Simulation summary

1. Pd4AgAu2 in C2/m: LDA (remark: doubtful: it includes the strain energy of another functional's geometry) configurational energy (C2/c ordering taken as zero) -0.084 meV/atom
2. coronene (C24H12), under 6 GPa: M06-2X computed lowest direct band-gap energy E_dir 5.016 eV; vs experimental value: C24H12 (P21/c): optical gap = 2.8 eV (film, 100 nm, electron energy-loss spectroscopy)
3. Cr6FePt5 in No. 71: r2SCAN (remark: doubtful) density of electronic states g(E) within roughly 0.4 eV on either side of the Fermi level 0.686 states/eV per atom, spin polarization ratio near the Fermi energy 23.83 %, largest atomic spin magnetic moment 2.888 μB
4. AsSeBr in P3m1: rev-vdW-DF2 conduction-band effective mass 0.40 mₑ
5. Ca2In in No. 63, under 4.5 GPa: HSE06 (remark: doubtful: the cell's symmetry or starting geometry may have kept it from a lower structure) density of electronic states g(E) within roughly 0.2 eV on either side of the Fermi level 0.492 states/eV per atom
6. KMn4As3 in No. 123: PET-OMat-S (machine-learned potential) (remark: doubtful: it relaxed to a cell whose proportions differ from the given one's by over 8%) Hill shear modulus 25.33 GPa, polycrystalline Young's modulus (Hill) 63.13 GPa, second-order elastic constant C11 90.77 GPa, second-order elastic constant C12 22.25 GPa, second-order elastic constant C13 29.48 GPa, second-order elastic constant C33 45.87 GPa
7. CrFe2Ru in No. 139: PBEsol (remark: doubtful) isotropic aggregate V_P 6.825 km/s, shear sound speed (polycrystalline) 3.943 km/s, θ_D from the mean sound velocity 580.8 K
8. Hf6NiGa2 in No. 189: PET-OMat-S (machine-learned potential) second-order elastic constant C44 71.63 GPa, Poisson's ratio ν_H in the Hill approximation 0.305, isotropic aggregate V_P 3.893 km/s, shear sound speed (polycrystalline) 2.061 km/s, θ_D from the mean sound velocity 255.4 K
9. Ba2CaTaS6 in No. 12: PBEsol mean atomic volume 24.7 Å3/atom
10. Al2PoTe2 in No. 44: optB88-vdW mean atomic volume 34.1 Å3/atom
11. Ga3Al5PAs7 in No. 160: PBEsol conduction-band effective mass 0.08 mₑ
12. RbNiO6I in No. 149, under 4.5 GPa: HSE06 (V − V_0)/V_0 -6.895 %
13. Ti4Ni5Ga in No. 123: PBEsol ΔH_f -0.40 eV/atom
14. Cu2CdSnTe4 in Pmm2: PET-MAD-S 1.6 (machine-learned potential) mean atomic volume 30.4 Å3/atom
15. Rb3TaSeTe3 in Cm, Cm order with 53% unlike pairs: HSE06 (remark: doubtful: a label or description may not fit the structure that was computed) configurational energy (R3m ordering taken as zero) -1.684 meV/atom
16. MgY3Al2 in No. 123: PET-MAD-S 1.6 (machine-learned potential) bulk elastic modulus 54 GPa